- Zn3Se2Te in P3m1: Stillinger-Weber (force field) atomic volume 25 Å^3/atom
- ScAuGe in P63mc: DFT-LDA atomic volume 18 Å^3/atom [experimental value: volume 18.34 Å³/atom (diffraction)]